DFT results

formula & symmetry & system & theory & remark & result & measured \\
\hline
LiInTe$_2$ (lithium indium telluride) & P-3m1 & +0.75% axial strain in the [11-20] direction & PET-OMat-S (machine-learned potential) & without LO-TO splitting & maximum zone-center phonon frequency (no LO-TO splitting) 217 1/cm & - \\
ScS (scandium monosulfide) & P-6m2 & - & HSE06 hybrid DFT & - & calculated energy gap 0.00 eV & ScS (Fm-3m): band gap = 0 eV (a metal, no gap) \\
Te$_2$Se & R3m & biaxially strained by -1% in the (0001) plane & HSE06+D3(BJ) & - & calculated smallest direct gap 1.007 eV & - \\
Cs$_2$KOBr & P4/mmm & lattice fixed to that of Cs$_2$KOI & HSE06 hybrid DFT & - & mean NN distance 3.057 Å; average distance from the Br site to its 12 nearest neighbors 4.070 Å & - \\